First-principles data

Compound & Space group & System & Functional & Remark & Result & measured \\
\hline
TiNi2Si2 & I4/mmm & - & DFT-r2SCAN & - & lattice constant a 3.590 Å; lattice constant c 9.878 Å; density 5.777 g/cm³; mean distance to the nearest neighbour 2.347 Å & - \\
B₂NP & P4̄m2, tetragonal & - & WC & - & mean electron effective mass 0.25 m_e & - \\
Rb₃SbSe₄ & I4̄3m, cubic & - & DFT-HSE06 & - & lattice constant a 8.421 Å; density 3.859 g/cm³; mean distance to the nearest neighbour 2.847 Å & - \\
HfMnAu₄ & P4/mmm, tetragonal & P = 8 GPa & DFT-r2SCAN & - & lowest optical phonon at the zone centre (negative if imaginary) 63.28 cm⁻¹ & - \\
La₆SbAs₃Se₂ & C2, monoclinic & - & DFT-PBEsol & - & density of states within about 0.4 eV of the Fermi level 0.359 states/eV per atom; shear modulus (Hill average) 39.91 GPa; Young's modulus (Hill average) 100.7 GPa; Poisson's ratio (Hill average) 0.262; longitudinal speed of sound in a polycrystal 4.399 km/s; transverse speed of sound in a polycrystal 2.498 km/s & - \\
Ta2AlCo5 & C222 & +1.2% uniaxial strain along [100] & DFT-r2SCAN & without LO-TO splitting & highest zone-center phonon frequency 377 cm-1 & - \\
ordered Bi₂Te₁.₅S₁.₅ & Pmn2₁, orthorhombic & shear strain of +2.25% between the [010] and [100] directions & r2SCAN+D3(BJ) & - & calculated band gap 0.94 eV & unstrained Bi2Te1.5S1.5 (alloy, R-3m): band gap 0.2 eV (ARPES at 10-80 K) \\
w-indium mononitride & - & - & DFT-HSE06 & - & calculated band gap 0.68 eV & band gap 0.7 eV (photoluminescence) \\
ordered Si₀.₅Ge₀.₂₅Sn₀.₂₅ & Fmm2, orthorhombic & under uniaxial strain of +1% in the [001] direction & PET-OMat-S (machine-learned potential) & - & volume 26.2 Å³/atom & - \\
TaVPt6 & Cmmm & - & DFT-PBEsol & - & energy of mixing from VPt3 and TaPt3 in the I4/mmm structure 4.533 meV/atom; Poisson's ratio (Hill average) 0.307; longitudinal speed of sound in a polycrystal 4.820 km/s; transverse speed of sound in a polycrystal 2.542 km/s; elastic Debye temperature 343.7 K & - \\
GePtO₄ & Cmmm, orthorhombic & - & DFT-PBEsol & - & lowest optical phonon at the zone centre (negative if imaginary) -82.28 cm⁻¹ & - \\
CuAlO2 & I-42d & - & MACE-MPA-0 (machine-learned potential) & - & lowest optical phonon at the zone centre (negative if imaginary) 51.96 cm⁻¹ & - \\
Ga₂Al₂N₃P & Cmm2, orthorhombic & - & DFT-PBEsol & - & volume 13.0 Å³/atom & - \\
Ni₃Zn & P4/mmm, tetragonal & - & MACE-MPA-0 (machine-learned potential) & - & formation energy -0.10 eV/atom & - \\
InAl₄N₄As & R3m, rhombohedral & - & PET-OMat-S (machine-learned potential) & - & volume 13.7 Å³/atom & - \\
WGeSi & Fdd2, orthorhombic & - & vdW-DF-C09 & doubtful: it includes the strain energy of another functional's geometry & formation energy 0.00 eV/atom & - \\
InAl2N3 & P3m1 & +1.5% biaxial strain in the (10-10) plane & DFT-PBEsol & - & calculated smallest direct gap 0.818 eV & - \\
InGa3Al2P6 & C222 & - & DFT-PBEsol & without LO-TO splitting & highest zone-center phonon frequency 428 cm-1 & - \\
Rb7LiO4 & P-43m & - & DFT-HSE06 & - & calculated band gap 2.65 eV & - \\
Al₂Si₂O₇ & C2/m, monoclinic & - & AM05 & - & volume 9.8 Å³/atom & - \\
Cu₂ZnGeTe₄ & I4̄2m, tetragonal & under uniaxial strain of -4.5% in the [110] direction & DFT-r2SCAN & - & lowest optical phonon at the zone centre (negative if imaginary) 53.86 cm⁻¹ & - \\
ordered Rb₀.₅K₀.₅Se₃ & C2/m, monoclinic & - & DFT-PBEsol & without LO-TO splitting & highest zone-center phonon frequency 354 cm-1 & - \\
ordered In₀.₅Al₁.₅O₃ & R3̄, rhombohedral & - & PET-MAD-S 1.6 (machine-learned potential) & - & volume 10.0 Å³/atom & - \\
ordered AuBr₀.₅I₀.₅ & P4̄2₁m, tetragonal & - & HSE06+D3(BJ) & doubtful: it relaxed to a cell whose proportions differ from the given one's by over 8% & calculated smallest direct gap 2.700 eV; hole mass (harmonic mean over directions) 0.506 m_e; shear modulus (Hill average) 6.61 GPa; Young's modulus (Hill average) 17.82 GPa; elastic constant C11 24.94 GPa; elastic constant C12 14.54 GPa & - \\
Y6Al2C & Fm-3m & - & DFT-r2SCAN & - & shear modulus (Hill average) 45.97 GPa; Young's modulus (Hill average) 110.4 GPa; elastic constant C11 113.1 GPa; elastic constant C12 35.64 GPa; elastic constant C44 51.54 GPa; Poisson's ratio (Hill average) 0.201 & - \\
LuH₂Br & R3̄m, rhombohedral & - & rVV10 & - & hole mass (harmonic mean over directions) 0.259 m_e; shear modulus (Hill average) 24.27 GPa; Young's modulus (Hill average) 61.34 GPa; elastic constant C11 134.0 GPa; elastic constant C12 37.72 GPa & - \\
BaAgAuGa₂ & Imm2, orthorhombic & - & DFT-PBEsol & - & volume 22.5 Å³/atom & - \\
Pt₂CuB & P3̄m1, trigonal & - & DFT-r2SCAN & - & elastic constant C13 185.3 GPa; elastic constant C33 215.9 GPa; elastic constant C44 101.7 GPa; Drude plasma energy (mean over directions) 5.388 eV; Drude plasma energy (in the basal plane) 4.789 eV; Drude plasma energy (along c) 6.420 eV & - \\
Ga₃BP₄ & P4̄m2, tetragonal & - & DFT (LDA) & - & bulk modulus 106 GPa & - \\
Y₃PdAl₅ & P6̄2m, hexagonal & - & DFT-PBEsol & without LO-TO splitting & highest zone-center phonon frequency 316 cm-1 & - \\
In2NAs & P3m1 & - & TM & - & calculated band gap 0.00 eV & - \\
ScHf₃Zr₂ & P6̄2m, hexagonal & - & PET-OMat-S (machine-learned potential) & - & elastic constant C44 48.57 GPa; Poisson's ratio (Hill average) 0.254; longitudinal speed of sound in a polycrystal 4.266 km/s; transverse speed of sound in a polycrystal 2.451 km/s; elastic Debye temperature 285.8 K & - \\